Computed values

We ran PET-MAD-S 1.6 (machine-learned potential) on Al2Zr5C3 [No. 166] (+0.8% (11-20) biaxial strain) and found that its volume is 17 Å³ per atom.
When SnSiGe2 [Cm] (-1% biaxial strain in the (001) plane) is calculated with PET-OMat-S (machine-learned potential), the volume is 25 Å³ per atom.
We ran DFT (PBE) on Li2SrTaNbO7 [Cmcm] and found that its volume is 12 Å³ per atom.
We ran DFT (PBEsol) on Nb8C5 [R-3m] and found that its volume is 13 Å³ per atom.
When VMoTe2Se2 [No. 156] (+1% (0001) biaxial strain) is calculated with DFT-LDA, the volume is 22 Å³ per atom.
When NbKCl6 [No. 216] (+1.6% (001) biaxial strain) is calculated with PBE+D3(BJ), the volume is 30 Å³ per atom.
We ran AM05 on InMg [No. 123] and found that its volume is 23 Å³ per atom. Measurements on InMg (P4/mmm) find a volume of 23.03 Å³/atom (diffraction).
When Pb2HfTiO6 [Pmm2] (-1.2% biaxial strain in the (100) plane) is calculated with PET-MAD-S 1.6 (machine-learned potential), the volume is 14 Å³ per atom.
We ran DFT (PBE) on Ga3InO6 [No. 155] and found that its volume is 11 Å³ per atom.
When YZn5 [P6/mmm] is calculated with MACE-MPA-0 (machine-learned potential), the volume is 17 Å³ per atom. Measurements on YZn5 (P6/mmm) find a volume of 17.00 Å³/atom (diffraction).
When IrNiGe [No. 129] is calculated with SevenNet-l3i5 (machine-learned potential), the volume is 13 Å³ per atom.
We ran DFT (r2SCAN) on GaIn2N2Sb [No. 44] and found that its volume is 19 Å³ per atom.
When orthorhombic PtSi (+0.5% [100] uniaxial strain) is calculated with DFT (PBEsol), the volume is 15 Å³ per atom. As measured, unstrained PtSi (Pnma) has a volume of 14.79 Å³/atom (diffraction).
When Fe [No. 229] (+1.6% (001) biaxial strain) is calculated with DFT-LDA, the volume is 11 Å³ per atom. Experimentally, unstrained Fe (Im-3m) has a volume of 11.64 Å³/atom (10 K, diffraction).
We ran DFT (PBEsol) on Hf3CN2 [No. 12] (-1% (001) biaxial strain) and found that its volume is 11 Å³ per atom.
We ran MACE-MPA-0 (machine-learned potential) on AlFeLa2O6 [No. 12] and found that its volume is 12 Å³ per atom.
When Ga2SeS [R3m] is calculated with PET-OMAD-S+D3(BJ) (machine-learned potential), the volume is 21 Å³ per atom.
When NbRuRhCo [Pmmm] (+4.5% biaxial strain in the (001) plane) is calculated with DFT (PBEsol), the volume is 14 Å³ per atom.
When Mo2Zr3HfN6 [No. 164] (-1% (11-20) biaxial strain) is calculated with PET-MAD-S 1.6 (machine-learned potential), the volume is 11 Å³ per atom.
When Ti2PbSrO6 [No. 123] (+1% (001) biaxial strain) is calculated with MACE-MPA-0+D3(BJ) (machine-learned potential), the volume is 12 Å³ per atom.
When Mg4SiGe3N8 [P1] is calculated with MACE-MPA-0 (machine-learned potential), the volume is 13 Å³ per atom.
We ran MACE-MPA-0 (machine-learned potential) on Ta3NbO10 [Pm] (+1% uniaxial strain along [010]) and found that its volume is 14 Å³ per atom.
We ran DFT (PBE) on Sn2Cu3Ni3 [No. 25] and found that its volume is 14 Å³ per atom.
When A15 AlMo3 [No. 223] (-2.4% (001) biaxial strain) is calculated with PET-OMAD-S (machine-learned potential), the volume is 14 Å³ per atom.